First-principles data

CaGe2 (Cmmm) was studied in revTPSS, where its average volume per atom equals 22.9 Å³ per atom.

TiS (P4/nmm, No. 129) was studied in GGA-PBE, where its density of states within about 0.2 eV of the Fermi energy equals 0.847 states/eV per atom, its average electron speed at the Fermi level equals 2.533 10⁵ m/s, its ħω_p (directional average) equals 4.207 eV, its ab-plane unscreened plasma frequency equals 5.044 eV, its Drude ħω_p (c-axis component) equals 1.488 eV and its mean ρ0 × λ over crystal directions equals 10.20 10⁻¹⁶ Ω m².

Within MACE-MPA-0 (machine-learned potential), InBSb₂ (P3m1, No. 156) (ε_biax = +0.8% in the (112̄0) plane) is found to have a strain energy of 0.881 meV atom⁻¹ and a mean biaxial stress (tension positive) of 0.668 GPa.

W2Mo2SeTe7 (P3m1) was studied in rev-vdW-DF2, where its hole effective mass (harmonic mean over directions) equals 1.381 m0.

cubic antiperovskite Fe₃ZnC (ε_biax = +0.8% in the (001) plane) was studied in GGA-PBEsol, where its net spin moment equals 0.82 μ_B/atom.

IrMn (P4/mmm, No. 123) (under uniaxial strain of -3% in the [110] direction) was studied in MACE-MPA-0 (machine-learned potential), where its strain energy equals 7.371 meV atom⁻¹ and its σ_uniaxial (tensile > 0) equals -5.903 GPa.

Ga2AlN3 (P3m1) (at 12 GPa) was studied in GGA-PBEsol, where its average electron effective mass equals 0.25 m0.

B3 AlAs was studied in GFN1-xTB (tight binding), where its average volume per atom equals 21.7 Å³ per atom. Experimentally, it has a volume of 22.67 Å³/atom (diffraction).

Within GGA-PBEsol, CaCu₂Ge₂ (I4/mmm, No. 139) is found to have an enthalpy of formation of -0.42 eV atom⁻¹.

ordered Sn₀.₂₅Si₀.₇₅C (Amm2, No. 38) (under uniaxial strain of +4.5% in the [001] direction) was studied in PET-OMat-S (machine-learned potential), where its strain energy equals 19.67 meV atom⁻¹ and its σ_uniaxial (tensile > 0) equals 12.16 GPa.

ordered Sn₀.₅Si₀.₅O₂ (P6₃, No. 173) was studied in r²SCAN+D3(BJ) (remark: doubtful: it includes the strain energy of another functional's geometry), where its enthalpy of formation equals -2.16 eV atom⁻¹.

Ni7Ge2Si2 (P3m1) was studied in vdW-DF2, where its density of states within about 0.4 eV of the Fermi energy equals 0.486 states/eV per atom.